compound; symmetry; case; measured; theory; result
BaNi2Ga; P63/mmc, No. 194; -; -; TM; electronic density of states near the Fermi level (within about 0.2 eV) 0.604 states/eV per atom
TaSe2; Fmm2, No. 42; -2% equibiaxial strain in (010); -; rVV10; "electronic density of states near the Fermi level (within about 0.2 eV) 0.844 states/eV per atom; average electron speed at the Fermi level 2.531 10⁵ m/s; E_strain 11.50 meV per atom; mean in-plane stress (negative in compression) -4.115 GPa"
Nb3SnGe5; C2, No. 5; in the unit cell of V3SnGe5; -; DFT-r2SCAN; electronic density of states near the Fermi level (within about 0.2 eV) 0.370 states/eV per atom
FeNiLi2; P4mm, No. 99; -; -; optPBE-vdW; "electronic density of states near the Fermi level (within about 0.2 eV) 0.897 states/eV per atom; average electron speed at the Fermi level 2.922 10⁵ m/s; spin polarisation of the electronic states near the Fermi level -52.72 %; largest on-site spin moment 2.545 μB; E_MCA (positive: easy axis, negative: easy plane) 0.000 meV per atom; K_u 0.001 MJ/m³"
Ni4SiGe3; Pm, No. 6; +3% equibiaxial strain in (010); -; DFT-r2SCAN; "electronic density of states near the Fermi level (within about 0.2 eV) 0.304 states/eV per atom; mean in-plane stress (negative in compression) 3.432 GPa"
TiCoCuAl; F-43m, No. 216; -; -; revTPSS; "electronic density of states near the Fermi level (within about 0.2 eV) 0.886 states/eV per atom; average electron speed at the Fermi level 2.477 10⁵ m/s"
Ni5Ag3; Cmmm, No. 65; -; -; DFT-r2SCAN; "electronic density of states near the Fermi level (within about 0.2 eV) 0.946 states/eV per atom; spin polarisation of the electronic states near the Fermi level -69.26 %; largest on-site spin moment 0.727 μB"
Ni3CuAl2; P3m1, No. 156; +2.4% equibiaxial strain in (11-20); -; HISS; "electronic density of states near the Fermi level (within about 0.2 eV) 0.362 states/eV per atom; E_strain 11.20 meV per atom; mean in-plane stress (negative in compression) 6.060 GPa"
AlB2-type CrB2; -; +1% equibiaxial strain in (0001); unstrained CrB2 (hexagonal C32 (AlB2-type), P6/mmm): ordered moment 0.5 μB (single crystal, for Cr, neutron scattering); AM05; "electronic density of states near the Fermi level (within about 0.2 eV) 0.833 states/eV per atom; average electron speed at the Fermi level 2.830 10⁵ m/s; spin polarisation of the electronic states near the Fermi level 28.70 %; largest on-site spin moment 0.223 μB; E_strain 2.544 meV per atom; mean in-plane stress (negative in compression) 5.951 GPa"
ZnSc2O; R-3m; on the lattice of MgSc2O; -; BEEF-vdW; "electronic density of states near the Fermi level (within about 0.2 eV) 0.760 states/eV per atom; average electron speed at the Fermi level 2.890 10⁵ m/s"
Ti2Ir7; Fmmm, No. 69; -; -; r²SCAN+rVV10; electronic density of states near the Fermi level (within about 0.2 eV) 0.947 states/eV per atom
ThCr2Si2-type BaRh2As2; -; -; -; DFT (LDA); electronic density of states near the Fermi level (within about 0.2 eV) 0.713 states/eV per atom
Co4AuSn5; P4/mmm, No. 123; -; -; DFT-r2SCAN; "electronic density of states near the Fermi level (within about 0.2 eV) 0.530 states/eV per atom; spin polarisation of the electronic states near the Fermi level -13.11 %; largest on-site spin moment 1.008 μB"
TaAu6Sb; P4/mmm; on the lattice of TaPd6Sb; -; WC; electronic density of states near the Fermi level (within about 0.2 eV) 0.611 states/eV per atom
Fe7Pd2; P-3m1, No. 164; in the unit cell of Fe7Co2; -; DFT-r2SCAN; "electronic density of states near the Fermi level (within about 0.2 eV) 0.543 states/eV per atom; spin polarisation of the electronic states near the Fermi level -61.35 %; largest on-site spin moment 3.035 μB"
Ag5Cu3; P2/m, No. 10; +1.6% equibiaxial strain in (001); -; DFT (LDA); electronic density of states near the Fermi level (within about 0.2 eV) 0.312 states/eV per atom